Calculated properties

Ra3BiI3 (space group Pm-3m)
functional: HSE
calculated least direct gap: 1.41 eV
calculated band gap with spin-orbit coupling: 0.97 eV

RbSnGeSiP3 (space group C2/m)
functional: HSE
calculated least direct gap: 1.98 eV

Sc4Hf3O12 (space group P-1)
functional: HSE
calculated least direct gap: 5.37 eV
calculated band gap with spin-orbit coupling: 5.36 eV

CaPoO3 (space group Pna2_1)
functional: HSE
calculated least direct gap: 4.35 eV

beta-TeO2 (space group Pbca)
functional: HSE06+D3
calculated least direct gap: 3.34 eV
calculated band gap with spin-orbit coupling: 3.26 eV
density: 5.89 g/cm³
energy above competing phases: -62 meV/atom
lab value: optical gap = 3.7 eV (optical absorption), density = 5.91 g/cm³ (tellurite)

Yb3Cd2As2Se2 (space group R-3m)
functional: HSE
calculated least direct gap: 1.37 eV

AsS7 (space group P1)
functional: r²SCAN+rVV10
calculated least direct gap: 2.41 eV

Ca(OH)2 (space group P-3m1)
functional: HSE
calculated least direct gap: 6.13 eV

Mg2BeS3 (space group Cmc2_1)
functional: HSE
calculated least direct gap: 4.90 eV
density: 2.18 g/cm³
energy above competing phases: 42 meV/atom

Pb2BeSi2O7 (space group P-42_1m)
functional: HSE
calculated least direct gap: 4.76 eV

Ba2SbF (space group R-3m)
functional: HSE
calculated least direct gap: 1.67 eV
calculated band gap with spin-orbit coupling: 1.29 eV

AgAsO3 (space group P6_322)
functional: HSE
calculated least direct gap: 2.23 eV

HgTe (space group Pnnm)
functional: HSE
calculated least direct gap: 0.91 eV
calculated band gap with spin-orbit coupling: 0.57 eV
lab value: HgTe (F-43m): band gap = 0.0 eV (300 K), band gap = 0 eV (a semimetal, at an unstated temperature)

ScMoO3 (space group P-1)
functional: HSE
calculated least direct gap: 2.79 eV
density: 5.42 g/cm³

ZnBeS2 (space group F-43m)
functional: HSE
calculated least direct gap: 3.72 eV

Mg3TeO6 (space group R-3)
functional: HSE
calculated least direct gap: 5.42 eV
calculated band gap with spin-orbit coupling: 5.18 eV